Computed values

GGA-PBEsol run on gupeiite (Fe3Si) finished: average Fermi velocity = 2.268 10⁵ m/s, maximum local spin moment = 2.468 Bohr magnetons [experiment: ordered moment = 1.2 μB (for Fe)]
GGA-PBEsol run on Al2AsSb [No. 8] (remark: doubtful) finished: average Fermi velocity = 9.296 10⁵ m/s
GGA-PBE run on TiCo2Be [Fm-3m] finished: average Fermi velocity = 3.184 10⁵ m/s
PW91 run on fcc NiH finished: average Fermi velocity = 4.095 10⁵ m/s
LDA run on RuOCl2 [No. 71] finished: average Fermi velocity = 7.035 10⁵ m/s
PBE+D3(BJ) run on TiSSe [No. 160] finished: average Fermi velocity = 2.058 10⁵ m/s
PW91 run on MgZr3 [No. 221] (remark: doubtful) finished: average Fermi velocity = 2.323 10⁵ m/s
WC run on awaruite (Ni3Fe) (remark: doubtful) finished: average Fermi velocity = 2.941 10⁵ m/s
LDA run on full-Heusler MnCo2Sb finished: average Fermi velocity = 4.186 10⁵ m/s, maximum local spin moment = 3.656 Bohr magnetons
GGA-PBE run on PdCd3 [No. 221] finished: average Fermi velocity = 11.73 10⁵ m/s
GGA-PBE run on NiAl3 [R-3m] (remark: doubtful) finished: average Fermi velocity = 5.920 10⁵ m/s
GGA-PBE run on LuGa3 [Pm-3m] (remark: doubtful) finished: average Fermi velocity = 7.427 10⁵ m/s